First-principles data

[HSE06@PBE] monoclinic disilver carbonate, [100]–[010] shear strain: +2.4%: calculated smallest direct gap = 2.586 eV
[WC] GeBiSbTe₄, freestanding sheet, biaxially strained in plane by -2%: calculated smallest direct gap = 0.667 eV
[HSE06@PBE] monoclinic Sn₃CdO₄ (space group C2/m), biaxial ε∥ = +3.6%, (001) plane: calculated smallest direct gap = 1.952 eV
[HSE06@PBE] orthorhombic SrPbHf₂O₆ (space group Amm2): calculated smallest direct gap = 4.744 eV
[PBEsol] trigonal GaAlSb₂ (space group P3m1), uniaxial strain ∥ [112̄0]: +1.5%: calculated smallest direct gap = 0.171 eV
[HSE06@PBE] rhombohedral Li₂NbAsO₆ (space group R3): calculated smallest direct gap = 4.668 eV
[PBE0@PBE] monoclinic PbGa₂O₄ (space group Cc), biaxial ε∥ = +0.75%, (001) plane: calculated smallest direct gap = 5.657 eV
[LDA] trigonal Cd₂SSe (space group P3m1), lattice fixed to that of Hg₂SSe: calculated smallest direct gap = 0.449 eV
[PBEsol] antiperovskite lithium oxide chloride, +2.25% (111) biaxial strain, out-of-plane dimension fixed: calculated smallest direct gap = 4.678 eV
[HSE06] orthorhombic CsCuCl₂ (space group Cmcm): calculated smallest direct gap = 3.617 eV
[PBEsol] perovskite sodium magnesium trifluoride (space group Pnma): calculated smallest direct gap = 6.863 eV
[PBEsol0] GeSi3 (space group P3m1), +2% biaxial strain in the (10-10) plane, other dimensions held: calculated smallest direct gap = 2.029 eV
[B3LYP] rhombohedral strontium hafnium oxide (SrHfO₃) (space group R3m), under 5 GPa pressure: calculated smallest direct gap = 6.104 eV [lab value: SrHfO3 (Pnma): band gap = 6.1 eV (film, spectroscopic ellipsometry)]
[HSE06@PBE] spinel trisilicon tetranitride, biaxial ε∥ = -0.8%, (001) plane: calculated smallest direct gap = 4.724 eV [lab value: unstrained Si3N4 (Fd-3m): band gap = 5.05 eV]
[PBEsol] InGaS3 (space group R-3): calculated smallest direct gap = 0.367 eV [lab value: InGaS3 (P61): band gap = 2.73 eV (imaging spectroscopic ellipsometry)]
[HSE06@PBE] monoclinic Ag₃PbP₇ (space group P2₁/m): calculated smallest direct gap = 1.321 eV